crystal; symmetry; method; calculated width of the largest electronic gap close to EF [eV]; calculated HOMO-LUMO gap [eV]; lab value
tungsten sulfoselenide (WSeS); #187; HSE06@PBE; 1.023; 1.023; WSeS (P3m1): optical gap = 1.84 eV (film, 1 layer, photoluminescence band centre)